Computed values

Formula; Symmetry; System; Functional; Remark; Volume [Å³/atom]; lab value
K2La2SSe3; P3m1; -; SevenNet-0+D3(BJ) (machine-learned potential); -; 30.7; -
HfCu2Zn; P4/mmm; -; HSEsol+SOC; -; 14.9; -
InSnAs; F-43m; -; MS2; -; 27.6; -
CaScCuTe3; Cmcm; -; DFT (LDA); -; 24.4; -
KAg4NBr2; R-3m; -; PET-OMat-S (machine-learned potential); -; 24.2; -
Be2Hg2Zn3Te7; R3m; -; r2SCAN+rVV10; -; 28.2; -
Mg2Cd2SeTe3; Fmm2; -; PET-OMAD-S (machine-learned potential); -; 32.0; -
Sc3InB4; Pmmm; -; MACE-MPA-0 (machine-learned potential); doubtful: it relaxed to a cell whose proportions differ from the given one's by over 8%; 13.2; -
MgTe; F-43m; +2% uniaxial strain along [001]; PBEsol+D3(BJ)-ATM; -; 32.3; unstrained MgTe (P63mc): volume 32.42 Å³/atom (diffraction)
PtPd2Ga; P4/mmm; -; PET-MAD-S 1.6 (machine-learned potential); -; 14.7; -
Mg4Au4GaHg3; P-43m; -; DFT-r2SCAN; -; 21.8; -
1T-TiS2; P-3m1; +1% uniaxial strain along [11-20]; GFN1-xTB (tight binding); doubtful: it relaxed to a cell whose proportions differ from the given one's by over 8%; 17.4; unstrained TiS2 (P-3m1): volume 18.96 Å³/atom (diffraction)